Computed values

Compound & Space group & Case & Theory & Remark & Result & expt. \\
\hline
rhombohedral sodium metatantalate (NaTaO3) & R3c, No. 161 & - & PBEsol & - & average high-frequency dielectric constant 5.278; zero-frequency electronic refractive index (directional average) 2.297; signed birefringence (nε − nω) 0.016 & - \\
monoclinic In6N5P & Cm, No. 8 & - & LDA & - & calculated energy gap 0.00 eV & - \\
double perovskite Sr2FeCoO6 & Fm-3m, No. 225 & - & PBE+U & - & DOS near EF (about ±0.2 eV) 0.505 states/eV per atom; spin polarization P close to the Fermi level -59.90 %; maximum site-projected spin moment 3.619 μ_B & - \\
rutile zinc(II) fluoride & P42/mnm, No. 136 & -1.5% uniaxial deformation along [001] & PBE & doubtful & directionally averaged hole effective mass (harmonic mean) 1.690 m_0 & - \\
tetragonal CdSn2ZnO4 & P4mm, No. 99 & - & r²SCAN+D3(BJ) & - & V/N 14.9 A^3/atom & - \\
Ca2TiSnO6 & Pmm2 & - & PBE & doubtful & directionally averaged hole effective mass (harmonic mean) 1.643 m_0 & - \\
monoclinic Co2PtNiSi4 & Pm, No. 6 & - & PBE & - & formation energy -0.56 eV per atom & - \\
cubic ordered Ba0.75Sr0.25O & Pm-3m, No. 221 & +3% uniaxial deformation along [001] & optB88-vdW & - & calculated energy gap 2.13 eV & - \\
orthorhombic ditantalum pentoxide (Ta2O5) & Cmmm, No. 65 & biaxially strained by +2.25% in the (001) plane & r2SCAN & - & calculated energy gap 2.62 eV & unstrained Ta2O5 (phase not stated): band gap = 3.9 eV \\
rhombohedral LiAlPBr & R3m, No. 160 & - & PET-OMAD-S (machine-learned potential) & - & single-crystal elastic constant C11 34.02 GPa; single-crystal elastic constant C12 45.88 GPa; single-crystal elastic constant C13 8.73 GPa; single-crystal elastic constant C33 29.27 GPa; single-crystal elastic constant C44 2.12 GPa & - \\
tetragonal La3Ti2N3O4 & I-4m2, No. 119 & - & LDA & - & directionally averaged hole effective mass (harmonic mean) 0.548 m_0 & - \\
orthorhombic Hg3SSeTe & Imm2, No. 44 & - & revPBE & - & formation energy -0.29 eV per atom & - \\
HfZrTiN3 & C2/m & - & r2SCAN & - & V/N 11.1 A^3/atom & - \\
monoclinic In2Ga2PSbAs2 & C2, No. 5 & - & PBE & - & a-axis lattice constant 13.32 Å; b 6.041 Å; c 6.040 Å; ρ 5.124 g/cm3; average nearest-neighbor distance ⟨dNN⟩ 2.512 Å; cell angle beta (conventional cell) 116.4 degrees & - \\
MoSeTe & - & 2D form, isotropic in-plane strain of -2.4% & LDA & doubtful & ionization potential (IP) 5.69 eV & - \\
trigonal ordered Mg0.25Zn0.75O & P3m1, No. 156 & biaxially strained by -1% in the (0001) plane & r2SCAN & - & effective mass of electrons 0.25 m_0 & - \\
cubic Li2Zn3Te4 & P-43m, No. 215 & biaxially strained by -1.6% in the (111) plane & GLLB-SC & - & calculated energy gap 2.27 eV & - \\
monoclinic ordered Sn0.125Si0.375Ge0.5 & Cm, No. 8 & - & r2SCAN & - & calculated energy gap 0.33 eV & - \\
SnGeBi4Te8 & - & 2D form, uniaxial strain of +3% in the sheet plane, transverse to the shortest primitive vector & LDA & - & calculated direct gap Eg,dir 0.803 eV & - \\
FePtNi3 & I4mm & -2% biaxial strain in the (001) plane & EAM (force field) & - & V/N 11.5 A^3/atom & - \\
rhombohedral ordered Sc0.75Ga0.25N & R-3m, No. 166 & - & r2SCAN & - & bulk elastic modulus 218 GPa & - \\
cubic disilver oxide & - & - & PBEsol & - & V/N 17.3 A^3/atom & volume = 17.50 Å³/atom (diffraction) \\
monoclinic RuCoNi2 & Cc, No. 9 & +2.4% uniaxial deformation along [100] & PBE & - & a-axis lattice constant 5.241 Å; b 8.821 Å; c 4.828 Å; ρ 9.722 g/cm3; average nearest-neighbor distance ⟨dNN⟩ 2.502 Å; shortest Co–X distance (X in the first shell) 2.489 Å & - \\
trigonal CuAgB2H8 & P3m1, No. 156 & - & GW (G0W0@PBE) & - & calculated direct gap Eg,dir 3.748 eV & - \\
BiInSe2Te & - & 2D form & PBE & - & calculated energy gap 0.00 eV & - \\
monoclinic Hf2ZrTiS8 & P2/m, No. 10 & +1.12% shear deformation between [010] and [001] & PBE+D3(BJ) & - & calculated energy gap 0.32 eV & - \\
tetragonal ordered Sn0.5Ge0.5Se & P4/nmm, No. 129 & - & rev-vdW-DF2 & - & V/N 26.0 A^3/atom & - \\
cubic aluminium trifluoride & - & biaxially strained by +2% in the (001) plane & PET-MAD-S 1.6 (machine-learned potential) & - & energy difference ΔE with respect to the unstrained lattice 9.282 meV/atom; avg. in-plane stress (+ = tension) 6.111 GPa & - \\
cubic Li2AgBi & Fm-3m, No. 225 & - & PBE & - & bulk elastic modulus 40 GPa & - \\
rhombohedral ordered Sc0.75In0.25N & R-3m, No. 166 & - & PET-MAD-S 1.6 (machine-learned potential) & - & V/N 11.6 A^3/atom & - \\
cubic IrIn6Si2O8 & Fm-3m, No. 225 & biaxially strained by -2.4% in the (001) plane & PBE & - & V/N 15.1 A^3/atom & - \\
HfZrNbN3 & Imm2 & - & rev-vdW-DF2 & - & V/N 11.4 A^3/atom & - \\